thortveitite-type indium digermanate, -0.5% uniaxial strain along [001] / PET-OMat-S (machine-learned potential) / energy relative to the unstrained cell 0.140 meV/atom / uniaxial stress, positive in tension -0.646 GPa
CoAu2Ag (space group C2/m), +1.6% uniaxial strain along [100], other dimensions held / DFT (PBEsol) / net moment 0.43 μB/atom
NbW2S3Se3, sheet / PBE+SOC / work function 5.45 eV
SrAl2PbO6 (space group P4/mmm) / DFT (PBEsol) (remark: doubtful: it includes the strain energy of another functional's geometry) / energy of formation -2.25 eV/atom
Mn5CdSe (space group P4/mmm), +1.6% biaxial strain in the (001) plane, other dimensions held / DFT (PBEsol) / net moment 0.00 μB/atom
Zn2SeTe (space group R3m), -2% uniaxial strain along [0001] / RPBE / lowest optical phonon at the zone centre (negative if imaginary) 50.10 cm⁻¹
BaSr2Cl6 (space group P-6), -4.5% biaxial strain in the (0001) plane / r2SCAN meta-GGA / energy relative to the unstrained cell 28.16 meV/atom / mean in-plane stress, positive in tension -3.878 GPa
hcp elemental magnesium (space group P63/mmc), +2.25% uniaxial strain along [11-20] / PBE+D2 / volume 20.9 Å³/atom; vs experiment: unstrained Mg (P63/mmc): volume 23.24 Å³/atom (diffraction)
SbB2N3 (space group Cmcm), at 4 GPa / rev-vdW-DF2 / density 4.754 g/cm³ / mean distance to the nearest neighbour 1.551 Å / mean distance from the Sb site to its 2 nearest neighbours 2.007 Å
BaSrZr2O6 (space group Fm-3m), at 7.5 GPa / DFT (PBE) / lattice constant a 8.274 Å / density 5.903 g/cm³ / mean distance to the nearest neighbour 2.240 Å / mean distance from the Zr site to its 6 nearest neighbours 2.068 Å
orthorhombic stannous sulfide (space group Pnma), -1.2% biaxial strain in the (100) plane / DFT-LDA (remark: without LO-TO splitting) / top optical phonon 272 cm-1
Ta3NbO10 (space group Cm), +1.5% biaxial strain in the (100) plane / RPBE / calculated band gap 1.84 eV
YHfRu2 (space group P4/mmm), -3.6% biaxial strain in the (001) plane / DFT (PBEsol) / density of states within about 0.2 eV of the Fermi level 0.431 states/eV per atom / mean Fermi velocity 6.482 10⁵ m/s
TaSi (space group P63/mmc) / optB88-vdW / volume 21.0 Å³/atom
TiGeSi (space group P2) / DFT (PBEsol) / density of states within about 0.4 eV of the Fermi level 0.376 states/eV per atom
LaIrSi3 (space group I4mm) / PET-MAD-S 1.6 (machine-learned potential) / volume 18.1 Å³/atom; vs experiment: volume 17.99 Å³/atom (diffraction)
Ni2InAl (space group P4/mmm) / DFT (PBE) / volume 14.0 Å³/atom
Zr2Nb3N5 (space group P-6m2) / DFT-LDA / density 8.030 g/cm³ / mean distance to the nearest neighbour 2.216 Å / lattice constant a 2.978 Å / lattice constant c 14.30 Å / mean distance from the Zr site to its 6 nearest neighbours 2.275 Å
WMoSe4 (space group Pmmn), +1% biaxial strain in the (010) plane / PBE+D3(BJ) / calculated smallest direct gap 1.124 eV; vs experiment: unstrained WMoSe4 (alloy, P63/mmc): smallest direct gap 1.56 eV (optical absorption at room temperature)
FePd3PtNi3 (space group P-4m2) / EAM (force field) / elastic constant C44 83.54 GPa
BaCaSi4 (space group P2/m) / revTPSS / density of states within about 0.2 eV of the Fermi level 0.195 states/eV per atom
HgPbSb2Te5 (space group P3m1) / rev-vdW-DF2 / density 7.444 g/cm³ / mean distance to the nearest neighbour 3.089 Å / lattice constant a 4.414 Å / lattice constant c 17.04 Å / mean distance from the Pb site to its 6 nearest neighbours 3.225 Å
MgCu2SnS4 (space group I-4), +1.5% uniaxial strain along [001] / CHGNet 0.3.0 (machine-learned potential) / volume 21.0 Å³/atom
B12GeC2 (space group Cm), -1.2% uniaxial strain along [001] / GLLB-SC (remark: doubtful) / mean electron mass 0.43 m_e
GeSnCSe (space group R3m), at 2 GPa / optB88-vdW / volume 19.7 Å³/atom
Rb2Ge2Cl3Br3 (space group P-4m2) / PET-OMAD-S (machine-learned potential) / energy of formation -1.26 eV/atom
AuSbSSe (space group Amm2), at 2 GPa / DFT (PBEsol) / density of states within about 0.2 eV of the Fermi level 0.238 states/eV per atom / mean Fermi velocity 8.095 10⁵ m/s
GdZnPO (space group R-3m), -0.5% uniaxial strain along [1-100] / DFT (PBE) / largest spin moment on one atom 6.876 μB
BaGeSi (space group R3m) / DFT (PBEsol) / density of states within about 0.2 eV of the Fermi level 0.349 states/eV per atom / mean Fermi velocity 3.837 10⁵ m/s
VTaO4 (space group I41md), +2% biaxial strain in the (001) plane / PET-OMat-S (machine-learned potential) / volume 11.8 Å³/atom
cubic perovskite barium ruthenium trioxide / DFT (PBE) / spin polarisation near the Fermi level 0.81 %
BeAu4S6 (space group R-3m) / DFT-LDA / density of states within about 0.4 eV of the Fermi level 0.339 states/eV per atom